Calculated properties

Within PET-OMAD-S (machine-learned potential), Ba4SSe3 (P4/mmm) is found to have an atomic volume of 34 Å^3/atom.
Within DFT (LDA), LiSrAs (P63/mmc) is found to have a me* of 0.38 m_e.
Within HSE12s+SOC, Pb2Sn2SeTe3 (R3m) (remark: doubtful: the gap is so narrow that the bands may be crossed or inverted) is found to have a theoretical band gap of 0.1 eV.
Within HISS, YGaH6 (R-3m) (+2% biaxial strain in the (0001) plane) (remark: without LO-TO splitting) is found to have a highest-frequency Γ mode without LO–TO splitting of 1722 1/cm.
TaW2 (Fd-3m) was studied in DFT-r2SCAN, where its e-ph coupling constant equals 0.909 and its electronic mean free path ℓ at 300 K equals 2.915 nm.
Within DFT-PBEsol, KTl2InBr4 (P2/m) (-2.4% biaxial strain in the (100) plane) is found to have an atomic volume of 34 Å^3/atom.
Within DFT-HSE06, Mn3Ni (Pm-3m) (remark: doubtful) is found to have a density of states within about 0.2 eV of the Fermi energy of 0.593 states/eV per atom and a mean Fermi speed of 4.067 10⁵ m/s.
HfIrAgSn (I-4m2) was studied in PET-OMAD-S (machine-learned potential) (remark: doubtful: it relaxed to a cell whose proportions differ from the given one's by over 8%), where its B0 equals 164 GPa.
Within DFT-r2SCAN, Pd2InF8 (C2/m) is found to have a density of states within about 0.4 eV of the Fermi energy of 0.217 states/eV per atom.
Within PET-OMAD-S (machine-learned potential), KLiMgTe2 (I-4m2) is found to have an enthalpy of formation of -1.0 eV per atom.
Nb2Ge3 (I4/mmm) was studied in DFT-PBEsol, where its frequency of the lowest Γ-point optical mode (negative values denote imaginary frequencies) equals 106.9 1/cm, its phonon resistivity ρph perpendicular to c at T = 300 K equals 71.37 μΩ cm, its e-ph resistivity at 300 K (I ∥ c) equals 28.69 μΩ cm, its e-ph coupling constant equals 0.633 and its electronic mean free path ℓ at 300 K equals 4.010 nm.
Sn4Se3Te (R-3m) (-0.75% biaxial strain in the (0001) plane) was studied in DFT-r2SCAN, where its atomic volume equals 28 Å^3/atom.
Within MS0, Nb8AsP7 (Cmm2) is found to have a density of states within about 0.4 eV of the Fermi energy of 0.213 states/eV per atom.
Within DFT-PBEsol, NbW (Fd-3m) (-3% uniaxial strain along [001], other dimensions held) is found to have a density of states within about 0.2 eV of the Fermi energy of 0.586 states/eV per atom, a mean Fermi speed of 7.983 10⁵ m/s, a ΔE vs. the undeformed cell of 20.48 meV/atom and a uniaxial stress σ (positive in tension) of -13.85 GPa.
In3GaAsPSb2 (Cm) (-1.5% biaxial strain in the (001) plane) was studied in DFT-r2SCAN, where its atomic volume equals 29 Å^3/atom.
Within DFT-PBEsol, Au3VSe4 (P-43m) (+1.5% biaxial strain in the (110) plane) is found to have a frequency of the lowest Γ-point optical mode (negative values denote imaginary frequencies) of 32.24 1/cm.
TiIrZnAl (F-43m) (-3% uniaxial strain along [111]) was studied in PBEsol on HSE06 bands + spin-orbit coupling, where its direction-averaged μe at 300 K equals 32.99 cm²/(V s), its electron mobility along the stress direction at 300 K equals 32.94 cm²/(V s), its mean transverse electron mobility (⊥ to the loading axis, 300 K) equals 33.02 cm²/(V s), its μh (300 K, directional average) equals 101.3 cm²/(V s), its hole mobility along the stress direction at 300 K equals 107.6 cm²/(V s) and its 300 K mobility of holes averaged over directions perpendicular to the stress equals 98.15 cm²/(V s).
Within MACE-MPA-0+D3(BJ) (machine-learned potential), PbLa2SnO6 (R3) is found to have a B0 of 105 GPa.
Within DFT-r2SCAN, C15 TiCo2 (+5.4% shear strain between [001] and [110]) is found to have a frequency of the lowest Γ-point optical mode (negative values denote imaginary frequencies) of -55.54 1/cm.
Zn2Ge2P3Sb (C2) (-1.2% uniaxial strain along [010]) was studied in DFT-HSE06, where its atomic volume equals 22 Å^3/atom.
Within DFT-r2SCAN, ZrZnSi (P-6m2) is found to have a theoretical band gap of 0.0 eV.
Within DFT-PBEsol, CaCu3B (P4mm) (on the lattice of CaPd3B) (remark: without LO-TO splitting) is found to have a highest-frequency Γ mode without LO–TO splitting of 452 1/cm.
Within EAM (force field), dhcp gold (started as P63/mmc) is found to have a ΔE vs. FCC of 4.78 meV/atom.
GaSiO3 (P-31m) (+0.75% shear strain between [0001] and [11-20]) was studied in DFT-PBEsol, where its frequency of the lowest Γ-point optical mode (negative values denote imaginary frequencies) equals 182.6 1/cm, its mean clamped-ion dielectric constant equals 3.553 and its long-wavelength index of refraction (isotropic average) equals 1.885.
Mg2TiCd (P4/mmm) was studied in DFT-HSE06 (remark: not the ground state), where its density of states within about 0.2 eV of the Fermi energy equals 0.313 states/eV per atom, its near-EF spin polarization equals -54.41 %, its G_VRH equals 37.33 GPa, its VRH-averaged elastic modulus E equals 91.23 GPa, its elastic modulus C11 equals 89.06 GPa and its elastic modulus C12 equals 41.71 GPa.
Within rVV10, CdI2-type hafnium disulphide (remark: doubtful: two programs disagree under rVV10) is found to have a mean phonon thermal conductivity κph at a temperature of 300 K of 9.683 W/mK, a κph(300 K) perpendicular to the c axis of 13.11 W/mK, a lattice thermal conductivity κL along c at 300 K of 2.840 W/mK and a κl,avg (300 K, no isotope scattering) of 9.735 W/mK.
Within HISS, ZnSc2SnN4 (I-4) is found to have a theoretical smallest direct gap of 4.492 eV.
Measurements on unstrained GeO2 (P42/mnm) find an electronic permittivity of 4.4 (along c). Measurements on unstrained GeO2 (amorphous) find a refractive index of 1.607 (at 589 nm). Within DFT-PBEsol, germanium oxide (GeO2) (P21/c) (on the lattice of TiO2) (remark: doubtful) is found to have a mean clamped-ion dielectric constant of 5.038 and a long-wavelength index of refraction (isotropic average) of 2.245.
AlB2-type MgB2 (P6/mmm) was studied in PET-OMAD-S (machine-learned potential) (remark: without LO-TO splitting), where its highest-frequency Γ mode without LO–TO splitting equals 748 1/cm.
Within DFT-r2SCAN, YAl2B2N5 (Imm2) (remark: without LO-TO splitting) is found to have a highest-frequency Γ mode without LO–TO splitting of 924 1/cm.
Within DFT-HSE06, TaNb2Au6 (R-3m) (at 4 GPa) is found to have an atomic volume of 17 Å^3/atom.
In experiments on Bi2Te3 (R-3m) at ambient pressure, the volume is 33.95 Å³/atom (diffraction). rhombohedral bismuth(III) telluride (at 6 GPa) was studied in DFT (LDA), where its atomic volume equals 30 Å^3/atom.